Simulation summary

| crystal | symmetry | system | experiment | method | remark | result |
|---|---|---|---|---|---|---|
| AsOBr | P4/nmm | in the unit cell of SbOBr | - | r2SCAN+D3(BJ) | - | avg. NN distance rNN 2.471 Å; average distance from the As site to its 4 nearest neighbors 2.162 Å |
| Sn3GeS2Se6 | P3m1 | [1-100] axis strained uniaxially by -1.2% | - | r2SCAN+D3(BJ)-ATM | - | energy difference ΔE with respect to the unstrained lattice 1.216 meV per atom; axial stress under uniaxial loading (tensile positive) -1.310 GPa |
| Zr3CN2 | Immm | - | - | PET-OMat-S (machine-learned potential) | without LO-TO splitting | maximum zone-center phonon frequency (no LO-TO splitting) 565 cm⁻¹ |
| Ni3B | R-3c | - | Ni3B (Pnma): band gap 0 eV (a metal, no gap) | HSE06 | - | computed Eg 0.00 eV |
| HfAu2In | Fm-3m | - | - | WC | without LO-TO splitting | maximum zone-center phonon frequency (no LO-TO splitting) 142 cm⁻¹ |
| LiTlCl2 | Cmcm | - | - | LDA | - | minimum optical phonon frequency ω_min at the Γ point (imaginary modes negative) -29.26 cm⁻¹ |
| LaYMo2N6 | Amm2 | under biaxial strain of -0.75% in the (010) plane | - | optB88-vdW | - | computed Eg 0.73 eV |
| YFeB2O6 | R-3 | - | - | PBEsol | not the ground state | mean atomic volume 10.3 Å³ per atom |
| Pd6Pt2Ag | Immm | - | - | SevenNet-l3i5 (machine-learned potential) | - | ΔEf -0.03 eV/atom |
| CsLuInF7 | Amm2 | - | - | DD-r2SCANH | - | computed direct band gap 10.37 eV |
| Ge2N2O | Cmc21 | - | volume 13.68 Å³/atom (diffraction) | SevenNet-l3i5 (machine-learned potential) | - | mean atomic volume 14.2 Å³ per atom |
| InAl4P4As | R3m | - | - | PBEsol | - | CBM effective mass 0.33 mₑ |